Calculated properties

GW (G0W0@HSE06) run on PrAs₂ (#14) (remark: 4f levels left out) finished: computed minimum vertical gap between the valence and conduction bands = 1.18 eV, quasiparticle renormalization factor Z at the VBM = 0.78, Z_CBM = 0.78
HSE run on K₂NF₇ (#2) finished: computed minimum vertical gap between the valence and conduction bands = 4.55 eV
HSE run on Na3Tm2ScTe6 (C2/m) (remark: 4f levels left out) finished: computed minimum vertical gap between the valence and conduction bands = 2.43 eV, computed band-gap energy (incl. SOC) = 1.37 eV, computed smallest direct gap including spin–orbit coupling (SOC) = 2.13 eV
HSE run on BaThV₂O₈ (#164) finished: computed minimum vertical gap between the valence and conduction bands = 5.16 eV, computed band-gap energy (incl. SOC) = 5.14 eV, computed smallest direct gap including spin–orbit coupling (SOC) = 5.14 eV
r2SCAN+rVV10 run on Cs3Hg2PaSe6 (C2/m) finished: computed minimum vertical gap between the valence and conduction bands = 1.82 eV, computed band-gap energy (incl. SOC) = 1.63 eV
HSE run on KMn3AlO8 (Cm) finished: computed minimum vertical gap between the valence and conduction bands = 3.30 eV
r2SCAN+rVV10 run on Pb₃GaCl₇ (#12) finished: computed minimum vertical gap between the valence and conduction bands = 3.56 eV, computed band-gap energy (incl. SOC) = 2.88 eV
HSE run on KPtAtO₆ (#149) finished: computed minimum vertical gap between the valence and conduction bands = 2.34 eV, computed band-gap energy (incl. SOC) = 1.99 eV, computed smallest direct gap including spin–orbit coupling (SOC) = 2.10 eV
HSE run on CsKFe₂I₈ (#12) finished: computed minimum vertical gap between the valence and conduction bands = 2.23 eV, computed band-gap energy (incl. SOC) = 2.07 eV
r²SCAN run on Ti₂Fe₂Ir₂GaAl (#115) finished: computed minimum vertical gap between the valence and conduction bands = 0.42 eV, computed band-gap energy (incl. SOC) = 0.40 eV
HSE run on cubic YOF (#216) finished: computed minimum vertical gap between the valence and conduction bands = 7.57 eV, computed band-gap energy (incl. SOC) = 7.51 eV [experiment: YOF (R-3m): band gap = 7.2 eV (powder)]
HSE run on Rb₂AgYbCl₆ (#225) finished: computed minimum vertical gap between the valence and conduction bands = 2.55 eV
r²SCAN run on SrSn(IO3)6 (R-3) finished: computed minimum vertical gap between the valence and conduction bands = 3.65 eV, computed band-gap energy (incl. SOC) = 3.57 eV
HSE run on Zn₂PdF₈ (#12) finished: computed minimum vertical gap between the valence and conduction bands = 3.83 eV, computed band-gap energy (incl. SOC) = 3.72 eV
HSE run on Ba4BiInO8 (Cmmm) finished: computed minimum vertical gap between the valence and conduction bands = 2.88 eV, computed band-gap energy (incl. SOC) = 2.68 eV, computed smallest direct gap including spin–orbit coupling (SOC) = 2.90 eV
HSE run on YBe₃P₃ (#148) finished: computed minimum vertical gap between the valence and conduction bands = 1.61 eV, computed band-gap energy (incl. SOC) = 0.86 eV
r2SCAN+rVV10 run on AlNSBr₃ (#14) finished: computed minimum vertical gap between the valence and conduction bands = 2.00 eV
HSE run on Na2Tl3Br5 (C2/m) finished: computed minimum vertical gap between the valence and conduction bands = 3.43 eV, computed band-gap energy (incl. SOC) = 2.95 eV, computed smallest direct gap including spin–orbit coupling (SOC) = 3.20 eV
GW (G0W0@r2SCAN) run on Mg2Ga2Te2S3 (P-3m1) finished: computed minimum vertical gap between the valence and conduction bands = 3.32 eV, quasiparticle renormalization factor Z at the VBM = 0.78, Z_CBM = 0.80, computed band-gap energy (incl. SOC) = 2.24 eV, computed smallest direct gap including spin–orbit coupling (SOC) = 3.07 eV
HSE run on Rb₂Mg₂S₃ (#12) finished: computed minimum vertical gap between the valence and conduction bands = 3.44 eV, computed band-gap energy (incl. SOC) = 3.38 eV
HSE run on NaSb(PO4)2 (C2/m) finished: computed minimum vertical gap between the valence and conduction bands = 4.76 eV, computed band-gap energy (incl. SOC) = 4.55 eV, computed smallest direct gap including spin–orbit coupling (SOC) = 4.77 eV
HSE run on Sn₃GeTe₄ (#160) finished: computed minimum vertical gap between the valence and conduction bands = 0.33 eV, computed band-gap energy (incl. SOC) = 0.18 eV, computed smallest direct gap including spin–orbit coupling (SOC) = 0.18 eV
r2SCAN+rVV10 run on Fr₃TlO₂ (#11) finished: computed minimum vertical gap between the valence and conduction bands = 1.14 eV, computed band-gap energy (incl. SOC) = 1.14 eV, computed smallest direct gap including spin–orbit coupling (SOC) = 1.14 eV
HSE run on Cs2KCeF6 (Fm-3m) finished: computed minimum vertical gap between the valence and conduction bands = 3.69 eV